Computed values

Task: estimate the HSE06 result for Hg3Se2Br2 (space group C2/m) (on the r2SCAN+rVV10 structure).
Answer: computed minimum vertical gap between the valence and conduction bands 2.44 eV
Experimentally, Hg3Se2Br2 (C2/m) has a band gap of 2.22 eV (direct).

Task: estimate the r2SCAN result for auricupride (AuCu3).
Answer: ΔE_f 0.0 eV per atom
As measured, it has a formation enthalpy of -29 kJ/mol, or -0.074 eV/atom (320 K).

Task: estimate the HSE06+D3 result for rock-salt CaSe (space group Fm-3m).
Answer: c33 136 GPa, c44 29.5 GPa and c66 29.5 GPa

Task: estimate the r²SCAN+rVV10 result for Ba4Ru3O10 (space group Cmce).
Answer: cohesive energy E_coh 5.61 eV per atom